DFT results

compound & space group & case & functional & theoretical energy gap [eV] & measured \\
\hline
MgBa2S3 & P-3m1, trigonal & - & r2SCAN0+SOC & 3.82 & - \\
Rb3TeF & Pm-3m, cubic & (001)-plane biaxial strain: +3% & DD-r2SCANH+SOC & 3.70 & - \\
TiCu2Au2S4 & I-42m, tetragonal & - & HISS & 2.30 & - \\
Ga2CdZn3P2N8 & P1, triclinic & - & HISS & 4.12 & - \\
AuLaBaS2Se & Cmcm, orthorhombic & - & r2SCAN+D4 & 2.00 & - \\
Ga2LiRbS4 & I-4, tetragonal & (100)-plane biaxial strain: +3% & DD-RSH-CAM & 4.18 & - \\
VMoSi4C6 & P3m1 & - & DFT-HSE06 & 0.00 & - \\
In2CuPSe2 & I-4m2, tetragonal & under 4 GPa pressure & GW (G0W0@HSE06) & 0.73 & - \\
CuPtRuTi & Pmmm, orthorhombic & - & DFT-HSE06 & 0.00 & - \\
MgCaRb2F6 & Fm-3m, cubic & - & DFT (LDA) & 6.72 & - \\
NiPb2N2 & Fmmm, orthorhombic & - & r2SCAN+rVV10 & 0.00 & - \\
InNiRuSc & F-43m, cubic & - & GAM & 0.00 & - \\
SnHf3S8 & P-3m1, trigonal & - & HSE06+D3(BJ) & 0.63 & - \\
TaPt2 & Immm & at 12 GPa & r2SCAN+SOC & 0.00 & - \\
As3P & P-3m1, trigonal & - & r2SCAN+D3(BJ) & 0.00 & - \\
Cu3ZnLa2 & Pmm2, orthorhombic & - & DFT-PBEsol & 0.00 & - \\
TiSi & P4/mmm & on the lattice of TiAl & MS2 & 0.00 & unstrained TiSi (Pnma): band gap = 0 eV (metallic, no gap) \\
CuIr2Sc3 & P4/mmm, tetragonal & - & HISS & 0.00 & - \\
SrSiN2 & I-42d, tetragonal & lattice parameters set to SrGeN2 values & DFT-HSE06 & 4.33 & unstrained SrSiN2 (P21/c): band gap = 4.2 eV (powder, diffuse reflectance) \\
zinc-blende CdSe & F-43m & -1.5% uniaxial strain along [111] & DFT-HSE06 & 1.46 & unstrained CdSe (zincblende, F-43m): band gap = 1.7 eV (300 K) \\
AlSI & C2/m, monoclinic & - & DFT (LDA) & 1.55 & - \\
Cr4NbHf & F-43m, cubic & +3% biaxial (110) strain at constant perpendicular cell length & DFT-r2SCAN & 0.00 & - \\
MnCr2Se4 & P-1 & -1% biaxial strain in the (001) plane & DFT-HSE06 & 1.12 & - \\
Ti2V4CN5 & P3m1 & - & DFT-HSE06 & 0.00 & - \\
ZrHfFe2Mn2Si4 & C222, orthorhombic & sheared by +3.6% between the [010] and [001] axes & DFT-r2SCAN & 0.00 & - \\
HgPdZr4 & P4/mmm, tetragonal & - & DFT-PBEsol & 0.00 & - \\
Be4TeS3 & Pm, monoclinic & - & DD-r2SCANH & 3.15 & - \\
Co2IrNb & P4/mmm, tetragonal & - & N12 & 0.00 & - \\
SnHgYb & P63mc, hexagonal & (0001)-plane biaxial strain: +2% & DFT-PBEsol & 0.00 & - \\
B7P2As3Sb2 & R3m & +1.2% biaxial strain in the (11-20) plane & DFT-HSE06 & 0.87 & - \\
RhLiTe2 & R-3m, rhombohedral & - & DFT-r2SCAN & 0.26 & - \\
AsBi5 & Cm, monoclinic & - & r2SCAN+D3(BJ) & 0.00 & - \\